DFT results

Within GGA-PBEsol, tetragonal NiSi3P4 (space group I-42m, no. 121) (+1% biaxial strain in the (001) plane) is found to have a V/N of 17.4 Å^3/atom. In the lab, unstrained NiSi3P4 (I-42m) shows a volume of 17.22 Å³/atom (diffraction).